Calculated properties

Crystal & Space group & Theory & Remark & Result & measured \\
\hline
rhombohedral Mn$_{2}$K$_{3}$O$_{8}$ & R-3m & r²SCAN+U & the magnetic order is undecided & magnetic moment 0.08 μB/atom & - \\
tetragonal InPt$_{5}$As & P4/mmm & G0W0 from HSE06 with spin-orbit coupling & - & inversion energy by G0W0 (negative if inverted) -2.67 eV; margin of the class by G0W0 1.04 eV & - \\
rhombohedral Al$_{2}$MgS$_{4}$ & R-3m & the RPA on the volume (on r²SCAN's orbitals) & - & volume by the RPA 20.74 Å³ per atom & Al2MgS4 (Pnma): volume = 19.10 Å³/atom (diffraction) \\
monoclinic SnHgAg$_{2}$Se$_{2}$S$_{2}$ & C2 & G0W0 from r²SCAN (with r²SCAN's spin-orbit coupling added) & - & theoretical least direct gap by G0W0 with spin-orbit coupling 0.54 eV; theoretical excess of the least direct gap over the band gap by G0W0 with spin-orbit coupling 0.00 eV & - \\
1T-PtS2 & P-3m1 & r²SCAN+rVV10 & - & theoretical band gap 0.78 eV & band gap = 0.95 eV (layer-type structure) \\
monoclinic V$_{10}$BaO$_{17}$ & C2/c & r²SCAN+U & - & volume 10.8 Å³/atom & - \\
rhombohedral NiMgLa$_{2}$O$_{6}$ & R-3 & HSE06 & - & bulk modulus in HSE06 167.8 GPa; shear modulus in HSE06 75 GPa; Young's modulus in HSE06 195 GPa & - \\
tetragonal Pd$_{2}$SeI$_{2}$ & I4$_{1}$/amd & optB86b-vdW & - & theoretical band gap 0.51 eV & - \\
orthorhombic Ag$_{3}$PS$_{4}$ & Pmn2$_{1}$ & r²SCAN & without LO-TO splitting & highest zone-center phonon 532 cm-1 & - \\
monoclinic CdMg$_{2}$Te$_{3}$ & Cc & r²SCAN & - & formation energy -0.90 eV/atom & - \\
MnSiF6 & R-3 & r²SCAN+U & - & shear modulus 29 GPa; Young's modulus 63 GPa & - \\
tetragonal TiP & I4$_{1}$md & r²SCAN & - & volume 15.6 Å³/atom & - \\
monoclinic Na$_{2}$CN$_{2}$ (010) & C2/m & r²SCAN & - & surface energy 0.35 J/m2 & - \\
rhombohedral CoF$_{3}$ (01-12) & R-3c & r²SCAN & - & surface energy 0.48 J/m2 & - \\
tetragonal Ca$_{4}$Sb$_{2}$Te & I-42d & HSE06 & - & theoretical band gap 1.87 eV & - \\
cubic CoMgDy$_{4}$ & F-43m & PBEsol+DMFT at 600 K with a fixed double counting, paramagnetic & 4f levels left out; 4f moments left out & paramagnet's gap by DMFT 0.0 eV; mass enhancement by DMFT 1.03; electronic heat capacity coefficient γ by DMFT, per formula unit 16.5 mJ/(mol K²); largest instantaneous local moment along one axis by DMFT 1.41 μB; paramagnet's largest lasting local moment along one axis by DMFT 0.08 μB & - \\
rhombohedral Cu$_{3}$LiSi & R3m & r²SCAN & - & bulk modulus 117 GPa & - \\
full-Heusler SnPd$_{2}$Sc & - & derived from VASP (r²SCAN) and from the RPA on formation and cohesion (on r²SCAN's orbitals) & - & excess of the RPA's formation energy over the functional's -0.063 eV per atom & - \\
orthorhombic MnBa$_{2}$Te$_{3}$ & Pnma & r²SCAN+rVV10 & - & largest atomic moment 4.31 μB; magnetisation 0.00 T; lead of parallel spins over the best other order -33 meV per magnetic atom & - \\
orthorhombic WZrN$_{2}$ & Pnma & r²SCAN & - & formation energy -1.19 eV/atom & - \\
orthorhombic AlTi$_{3}$B$_{4}$ & Pmmm & r²SCAN & - & volume 10.2 Å³/atom & - \\
monoclinic ScO$_{2}$ & C2/m & HSE06 & - & theoretical band gap 5.35 eV & - \\
Te & I422 & diffusion Monte Carlo on cohesion (with LDA's fixed nodes, against r²SCAN+rVV10) & - & correction by diffusion Monte Carlo to the cohesive energy -0.10 eV per atom & - \\
monoclinic FeLiSi$_{4}$O$_{10}$ & P2/c & r²SCAN+U & the magnetic order is undecided & largest atomic moment 3.83 μB; magnetisation 0.26 T; lead of parallel spins over the best other order -1 meV per magnetic atom & - \\
tetragonal Rh$_{5}$Mg$_{2}$GeB$_{2}$ & P4/mbm & the RPA on a reaction (on r²SCAN's orbitals) & - & energy to give off solid Mg by the RPA 1.80 eV per Mg atom & - \\
Ba4P2O & I4/mmm & r²SCAN+rVV10 & - & volume 31.3 Å³/atom & - \\
orthorhombic ZrKS$_{2}$F & Pnma & HSE06 & - & theoretical least direct gap 2.07 eV & - \\
monoclinic GeSi$_{2}$Se$_{6}$ & C2/c & r²SCAN & - & bulk modulus 23 GPa & - \\
hexagonal La$_{5}$Si$_{3}$ & P6$_{3}$/mcm & the learned potential PET-OMATPES (at r²SCAN's structures) & - & formation energy by a learned potential -0.654 eV per atom; height above the mixture of other formulas by a learned potential 12 meV per atom; pressure by a learned potential at DFT's cell -0.2 GPa & - \\
half-Heusler SnInLi (210) & - & r²SCAN & - & surface energy 0.56 J/m2 & - \\
trigonal Bi$_{2}$YLi$_{3}$ & P-3m1 & rev-vdW-DF2 & - & magnetic moment 0.00 μB/atom & - \\
TlSe-type InTlS$_{2}$ (100) & I4/mcm & r²SCAN+rVV10 & - & surface energy 0.35 J/m2 & - \\